First-principles data

## ThFeSe₃ (space group Cmcm)
SevenNet-l3i5 (machine-learned potential) results
shear modulus (Hill average): 34.10 GPa
Young's modulus (Hill average): 92.52 GPa
Poisson's ratio (Hill average): 0.356
longitudinal speed of sound in a polycrystal: 4.243 km/s
transverse speed of sound in a polycrystal: 2.004 km/s
elastic Debye temperature: 245.2 K

## cubic potassium metaniobate, uniaxial strain ∥ [111]: +1.2%
GGA-PBEsol results
remark: without LO-TO splitting
top optical phonon: 492 cm⁻¹
experiment: unstrained KNbO3 (cubic, Pm-3m): highest zone-centre phonon 815 cm⁻¹ (1180 K, LO3 mode, IR reflectance)

## Ga₅P₃As₂ (space group R3m)
PET-MAD-S 1.6 (machine-learned potential) results
volume: 21.2 Å³ per atom

## Fe₂CoPd (space group Pmmm)
SevenNet-0 (machine-learned potential) results
remark: doubtful: it relaxed to a cell whose proportions differ from the given one's by over 8%
lowest optical phonon at the zone centre (negative if imaginary): 74.79 cm⁻¹

## Mg3Zn4O7 (space group R3m), R3m order with 14% unlike pairs
GGA-PBE results
energy of formation: -1.95 eV per atom

## AsNbO₄ (space group Pmn2₁)
HSE06@PBE results
calculated band gap: 4.34 eV

## MgHgF₄ (space group Cmmm), +1.6% biaxial strain parallel to (100), zero out-of-plane strain
GGA-PBE results
mean distance to the nearest neighbour: 2.099 Å
shortest distance from Mg to its first shell of neighbours: 2.022 Å
longest distance from Mg to its first shell of neighbours: 2.097 Å

## trinickel aluminide (space group Pm3̄m), in the Ni₃Sb lattice
GGA-PBE results
density of states within about 0.2 eV of the Fermi level: 0.958 states/eV per atom
mean Fermi velocity: 2.223 10⁵ m/s
spin polarisation near the Fermi level: -55.82 %
largest spin moment on one atom: 0.299 μB
experiment: unstrained Ni3Al (cubic Cu3Au type (L1_2), Pm-3m): ordered moment 0.075 μB (for Ni, magnetisation)

## TiMoSeS (space group P3m1), uniaxial strain ∥ [112̄0]: +1.5%
PET-OMAD-S (machine-learned potential) results
energy relative to the unstrained cell: 1.802 meV/atom
uniaxial stress, positive in tension: 2.566 GPa

## MoSiC2 (space group P3m1), +1.5% biaxial strain in the (0001) plane
r2SCAN meta-GGA results
calculated band gap: 0.00 eV

## KLaRu₂O₆ (space group P4/mmm)
GGA-PBE results
density of states within about 0.2 eV of the Fermi level: 0.674 states/eV per atom
spin polarisation near the Fermi level: 8.62 %

## Ag₂CuSn (space group P3m1)
GGA-PBE results
density of states within about 0.2 eV of the Fermi level: 0.363 states/eV per atom
mean Fermi velocity: 9.172 10⁵ m/s

## TaWCrC (space group P3m1)
MACE-MPA-0 (machine-learned potential) results
bulk modulus: 207 GPa

## Y2ScInN4 (space group R3m), -3.6% biaxial strain in the (0001) plane
GGA-PBE results
calculated smallest direct gap: 1.198 eV

## In₂Ga₂SSe₃ (space group P3m1), +4.5% biaxial strain parallel to (0001), zero out-of-plane strain
PBE+D3(BJ) results
energy relative to the unstrained cell: 28.78 meV/atom
mean in-plane stress, positive in tension: 3.568 GPa

## Ga₂SeS (space group P6̄m2)
r2SCAN+D4 results
bulk modulus: 33 GPa

## quartz-type aluminum orthoarsenate
PBE0@PBE results
calculated band gap: 6.78 eV

## Pb3Ti2O7 (space group I4/mmm), on the lattice of Pb3Zr2O7
GGA-PBEsol results
calculated smallest direct gap: 1.765 eV

## RuCu4Al7 (space group Pmmm)
MACE-MPA-0 (machine-learned potential) results
remark: without LO-TO splitting
top optical phonon: 434 cm⁻¹

## C40 chromium disilicide, uniaxial strain ∥ [0001]: +1.2%
r2SCAN meta-GGA results
volume: 11.7 Å³ per atom
experiment: unstrained CrSi2 (P6422): volume 12.02 Å³/atom (diffraction)

## TaNbS₂Se₂, 2D sheet
AM05 results
density of states within about 0.2 eV of the Fermi level: 0.520 states/eV per atom

## Cu (space group Fd-3m)
GFN1-xTB (tight binding) results
volume: 14.8 Å³ per atom
experiment: Cu (Fm-3m): volume 11.81 Å³/atom (diffraction)

## CdSn3O4 (space group P4mm)
r2SCAN+D3(BJ) results
calculated smallest direct gap: 1.393 eV

## Ga2AlAs2Sb (space group P3m1), +1% uniaxial strain along [11-20]
DFT-LDA results
volume: 24.2 Å³ per atom

## W₂Nb₂S₇Se (space group Pm)
r2SCAN+D3(BJ) results
mean distance from the Nb site to its 6 nearest neighbours: 2.473 Å

## Ag₂InGe (space group Fm3̄m)
GGA-PBEsol results
energy of formation: 0.14 eV per atom

## CoPt2NiSi4 (space group Pm), at 6 GPa
MS2 results
density of states within about 0.2 eV of the Fermi level: 0.275 states/eV per atom

## chalcopyrite cadmium tin diarsenide
r2SCAN meta-GGA results
lattice constant a: 6.144 Å
lattice constant c: 12.04 Å
density: 5.569 g/cm³
mean distance to the nearest neighbour: 2.634 Å
shortest distance from Sn to another atom: 2.626 Å
experiment: a = 6.092 Å (chalcopyrite, X-ray diffraction), density 5.72 g/cm³ (chalcopyrite)

## HfZr2TiO8 (space group C222), -2% biaxial strain in the (001) plane
mBJ results
remark: doubtful
hole mass (harmonic mean over directions): 3.140 m_e

## Ge₃CO₈ (space group C2)
GGA-PBEsol results
volume: 12.3 Å³ per atom

## CuInW₂O₈ (space group C2/c), shear strain of +2.25% between the [001] and [010] directions
GGA-PBEsol results
mean distance to the nearest neighbour: 1.899 Å
shortest distance from O to its first shell of neighbours: 1.816 Å
longest distance from O to its first shell of neighbours: 2.251 Å

## NbWAl10 (space group P312), +0.75% biaxial strain in the (0001) plane
GGA-PBE results
volume: 16.1 Å³ per atom